Calculated properties

Task: estimate the LDA result for Mn3Pd3AsP2 (P-6, no. 174) (remark: doubtful: it includes the strain energy of another functional's geometry).
Answer: formation energy -0.23 eV per atom

Task: estimate the PET-OMAD-S+D3(BJ) (machine-learned potential) result for TaVO5 (P21/m, no. 11).
Answer: volume 11.4 Å³ per atom
Experimentally, TaVO5 (Pnma) has a volume of 16.19 Å³/atom (diffraction).

Task: estimate the revPBE+D3(BJ) result for SiS2 (P21/c).
Answer: theoretical band gap 2.56 eV

Task: estimate the r²SCAN+rVV10 result for PbSnI4 (R-3m, no. 166).
Answer: elastic constant C33 19.37 GPa, elastic constant C44 6.03 GPa and Poisson's ratio (Hill average) 0.287

Task: estimate the PBEsol result for LiInHf2O6 (Pmm2, no. 25) (under 12 GPa pressure).
Answer: longest distance from O to its first shell of neighbours 2.374 Å and change in volume -12.47 %

Q: What does PBE give for Tl3Cl2I (P-6m2)?
A: The lattice constant a is 4.595 Å, the lattice constant c is 12.40 Å, the density is 5.936 g/cm³ and the mean distance to the nearest neighbour is 3.321 Å.

Q: What does r2SCAN give for B2 IrAl (Pm-3m)?
A: The mean Fermi velocity is 5.047 10⁵ m/s, the Drude plasma energy (mean over directions) is 4.317 eV and the resistivity times mean free path, ρλ (mean over directions) is 24.48 10⁻¹⁶ Ω m².

Task: estimate the r²SCANh result for cubic hafnium dioxide.
Answer: theoretical smallest direct gap 5.151 eV
Experiment gives HfO2 (monoclinic, P21/c) a smallest direct gap of 5.61 eV (powder, 300 K, diffuse reflectance).